Simulation summary

- CaIr2O6 (space group P-31m): HSE06 high-frequency dielectric constant ε∞ 9.81, refractive index 3.13, linear birefringence 1.568, optical reflectivity at photon energies below Eg 0.266, electronic polarizability αe 20.6 Å³ per formula unit
- NdTa3O9 (space group P21/m): r2SCAN (remark: has imaginary modes) high-frequency dielectric constant ε∞ 4.86, refractive index 2.20, linear birefringence 0.131, optical reflectivity at photon energies below Eg 0.141, electronic polarizability αe 22.5 Å³ per formula unit, maximum polar-mode LO frequency ωLO 941 1/cm
- Sr2GdSbO6 (space group P21/c): r2SCAN and HSE06 high-frequency dielectric constant ε∞ 3.63, ionic permittivity 13.4, refractive index 1.90, linear birefringence 0.008, optical reflectivity at photon energies below Eg 0.097, electronic polarizability αe 16.0 Å³ per formula unit
- BiCoO(PO4) (space group P21/c): r2SCAN+U and HSE06 high-frequency dielectric constant ε∞ 3.69, ionic permittivity 9.78, refractive index 1.92, linear birefringence 0.058, optical reflectivity at photon energies below Eg 0.099, electronic polarizability αe 11.6 Å³ per formula unit
- CaV2O4 (space group P21/m): HSE06 high-frequency dielectric constant ε∞ 4.17, refractive index 2.04, linear birefringence 0.342, optical reflectivity at photon energies below Eg 0.117, electronic polarizability αe 10.3 Å³ per formula unit
- Ag2SnSiS4 (space group Pmn21): HSE06 high-frequency dielectric constant ε∞ 6.69, refractive index 2.59, linear birefringence 0.388, optical reflectivity at photon energies below Eg 0.196, electronic polarizability αe 28.5 Å³ per formula unit
- Ni(H2PO4)2·2H2O (space group P21/c): r2SCAN+U+rVV10 and HSE06 high-frequency dielectric constant ε∞ 2.50, ionic permittivity 2.55, refractive index 1.58, linear birefringence 0.063, optical reflectivity at photon energies below Eg 0.051, electronic polarizability αe 14.4 Å³ per formula unit
- Cu2HfS3 (space group P21/m): r2SCAN high-frequency dielectric constant ε∞ 8.85, ionic permittivity 7.97, refractive index 2.98, linear birefringence 0.206, optical reflectivity at photon energies below Eg 0.247, electronic polarizability αe 19.7 Å³ per formula unit
- CuPN2 (space group I-42d): r2SCAN high-frequency dielectric constant ε∞ 6.07, ionic permittivity 4.23, refractive index 2.46, linear birefringence 0.029, optical reflectivity at photon energies below Eg 0.179, electronic polarizability αe 5.74 Å³ per formula unit
- CaGeSe2 (space group Pm): HSE06 high-frequency dielectric constant ε∞ 10.1, refractive index 3.17, linear birefringence 0.553, optical reflectivity at photon energies below Eg 0.271, electronic polarizability αe 18.0 Å³ per formula unit
- zinc-blende InP (space group F-43m): HSE06 high-frequency dielectric constant ε∞ 9.07, refractive index 3.01, linear birefringence 0.000, optical reflectivity at photon energies below Eg 0.252, electronic polarizability αe 8.87 Å³ per formula unit [experiment: electronic permittivity = 9.61 (300 K), refractive index = 3.45 (at the band-gap energy)]
- MgZrIrIn (space group F-43m): r2SCAN high-frequency dielectric constant ε∞ 18.6, ionic permittivity 16.9, refractive index 4.31, linear birefringence 0.000, optical reflectivity at photon energies below Eg 0.389, electronic polarizability αe 14.6 Å³ per formula unit
- Gd3(BO3)S3 (space group P-1): HSE06 high-frequency dielectric constant ε∞ 5.21, refractive index 2.28, linear birefringence 0.061, optical reflectivity at photon energies below Eg 0.153, electronic polarizability αe 23.6 Å³ per formula unit
- gypsum (CaSO4·2H2O): HSE06 high-frequency dielectric constant ε∞ 2.35, refractive index 1.53, linear birefringence 0.015, optical reflectivity at photon energies below Eg 0.044, electronic polarizability αe 8.84 Å³ per formula unit [experiment: refractive index = 1.521 (at 589 nm), size of the birefringence = 0.01 (gypsum, at 589 nm, massive alabaster variety)]
- rhombohedral NaN3: r2SCAN high-frequency dielectric constant ε∞ 2.27, ionic permittivity 2.30, refractive index 1.51, linear birefringence 0.404, optical reflectivity at photon energies below Eg 0.041, electronic polarizability αe 4.08 Å³ per formula unit [experiment: electronic permittivity = 2.2, refractive index = 1.52 (along c), size of the birefringence = 0.36 (at 589 nm)]
- AuSiP (space group R3m): r2SCAN high-frequency dielectric constant ε∞ 12.1, ionic permittivity 0.45, refractive index 3.48, linear birefringence 0.166, optical reflectivity at photon energies below Eg 0.307, electronic polarizability αe 11.5 Å³ per formula unit
- thortveitite-type Ca2As2O7: r2SCAN (remark: has imaginary modes) high-frequency dielectric constant ε∞ 2.89, refractive index 1.70, linear birefringence 0.045, optical reflectivity at photon energies below Eg 0.067, electronic polarizability αe 14.6 Å³ per formula unit, maximum polar-mode LO frequency ωLO 982 1/cm
- β-CaP2O6: r2SCAN high-frequency dielectric constant ε∞ 2.56, ionic permittivity 4.14, refractive index 1.60, linear birefringence 0.019, optical reflectivity at photon energies below Eg 0.053, electronic polarizability αe 9.38 Å³ per formula unit [experiment: refractive index = 1.596 (β, at 589 nm, greatest principal value)]
- ZnGa2S4 (space group P-42m): HSE06 high-frequency dielectric constant ε∞ 5.31, refractive index 2.30, linear birefringence 0.027, optical reflectivity at photon energies below Eg 0.156, electronic polarizability αe 20.4 Å³ per formula unit
- AgHg2AlS4 (space group I-42m): HSE06 high-frequency dielectric constant ε∞ 6.22, refractive index 2.49, linear birefringence 0.040, optical reflectivity at photon energies below Eg 0.183, electronic polarizability αe 28.5 Å³ per formula unit
- Ba2CuF6 (space group I4/mmm): r2SCAN and HSE06 high-frequency dielectric constant ε∞ 2.50, ionic permittivity 11.9, refractive index 1.58, linear birefringence 0.003, optical reflectivity at photon energies below Eg 0.051, electronic polarizability αe 10.7 Å³ per formula unit
- Sr3ZrV2O9 (space group C2): r2SCAN+U and HSE06 high-frequency dielectric constant ε∞ 4.97, ionic permittivity 50.6, refractive index 2.23, linear birefringence 0.041, optical reflectivity at photon energies below Eg 0.145, electronic polarizability αe 25.2 Å³ per formula unit
- monoclinic ZrMo2O8 (space group C2/c): HSE06 high-frequency dielectric constant ε∞ 4.26, refractive index 2.06, linear birefringence 0.064, optical reflectivity at photon energies below Eg 0.121, electronic polarizability αe 17.9 Å³ per formula unit
- AgRhF4 (space group P21/c): HSE06 high-frequency dielectric constant ε∞ 3.35, refractive index 1.83, linear birefringence 0.081, optical reflectivity at photon energies below Eg 0.086, electronic polarizability αe 8.25 Å³ per formula unit
- CuC4ONH7Cl (space group C2/m): r2SCAN and r2SCAN+rVV10 high-frequency dielectric constant ε∞ 2.79, ionic permittivity 0.60, refractive index 1.67, linear birefringence 0.151, optical reflectivity at photon energies below Eg 0.063, electronic polarizability αe 13.4 Å³ per formula unit
- monoclinic Sr2CoWO6: r2SCAN+U and HSE06 high-frequency dielectric constant ε∞ 4.36, ionic permittivity 16.2, refractive index 2.09, linear birefringence 0.004, optical reflectivity at photon energies below Eg 0.124, electronic polarizability αe 15.8 Å³ per formula unit
- zinc-blende BeSe (space group F-43m): r2SCAN high-frequency dielectric constant ε∞ 5.57, ionic permittivity 1.90, refractive index 2.36, linear birefringence 0.000, optical reflectivity at photon energies below Eg 0.164, electronic polarizability αe 4.96 Å³ per formula unit [experiment: electronic permittivity = 6.1]
- 1:2 ordered perovskite Ba3MgNb2O9: r2SCAN high-frequency dielectric constant ε∞ 4.49, ionic permittivity 34.6, refractive index 2.12, linear birefringence 0.033, optical reflectivity at photon energies below Eg 0.129, electronic polarizability αe 26.4 Å³ per formula unit
- KGaCl4 (space group Pnna): r2SCAN and r2SCAN+rVV10 high-frequency dielectric constant ε∞ 2.56, ionic permittivity 1.97, refractive index 1.60, linear birefringence 0.016, optical reflectivity at photon energies below Eg 0.053, electronic polarizability αe 13.6 Å³ per formula unit
- SnGeS2 (space group Pmc21): r2SCAN and r2SCAN+rVV10 high-frequency dielectric constant ε∞ 11.9, ionic permittivity 14.0, refractive index 3.45, linear birefringence 0.207, optical reflectivity at photon energies below Eg 0.303, electronic polarizability αe 17.0 Å³ per formula unit
- huangite (CaAl6(SO4)4(OH)12): HSE06 high-frequency dielectric constant ε∞ 2.51, refractive index 1.59, linear birefringence 0.017, optical reflectivity at photon energies below Eg 0.051, electronic polarizability αe 36.8 Å³ per formula unit
- CuGeTeO6 (space group C2/c): r2SCAN and HSE06 high-frequency dielectric constant ε∞ 3.92, ionic permittivity 6.45, refractive index 1.98, linear birefringence 0.135, optical reflectivity at photon energies below Eg 0.108, electronic polarizability αe 11.5 Å³ per formula unit